Calculated properties

barium strontium zirconium oxide BaSrZr₂O₆ (#160), at p = 20 GPa | HSE06 (remark: doubtful: the cell's symmetry or starting geometry may have kept it from a lower structure) | calculated E_g (direct) 5.048 eV
Li₈SnSiO₈ (#38) | r2SCAN | calculated E_g (direct) 4.089 eV
Al₄Se₄TeS (#25), biaxially strained by -1.5% in the (100) plane | M05-2X | calculated E_g (direct) 5.614 eV
GaB₄P₅ (#160) | HSE06 (remark: doubtful) | calculated E_g (direct) 2.064 eV
La2Te3 (Fddd) | MGGAC | calculated E_g (direct) 1.788 eV; vs experiment: La2Te3 (I-43d): band gap = 1.4 eV
Rb₃TaSeTe₃ (#160), constrained to the K₃TaSeTe₃ lattice | HSE06 | calculated E_g (direct) 2.036 eV
C₅H₈NO₃PS (#14), at p = 1.5 GPa | HSE06+D3(BJ) | calculated E_g (direct) 3.689 eV
lithium hexafluorotantalate (#132) | r2SCAN0+SOC | calculated E_g (direct) 9.265 eV
carbon ditelluride (#205) | DD-RSH-CAM | calculated E_g (direct) 2.751 eV
C2H6Zn (P21/c), at 2 GPa | HSE06+D3 | calculated E_g (direct) 5.556 eV | direction-averaged hole mass m_h (harmonic mean) 1.467 m₀
B1 yttrium mononitride, +1.5% [001] uniaxial strain, lateral dimensions fixed | HSE06 | calculated E_g (direct) 1.553 eV | elastic strain energy 3.234 meV atom⁻¹ | uniaxial normal stress (compression negative) 4.587 GPa; vs experiment: unstrained YN (Fm-3m): smallest direct gap = 1.45 eV (powder, optical absorption edge)
Mg₂Ga₂S₂Se₃ (#164) | r2SCAN+D3(BJ) | calculated E_g (direct) 1.221 eV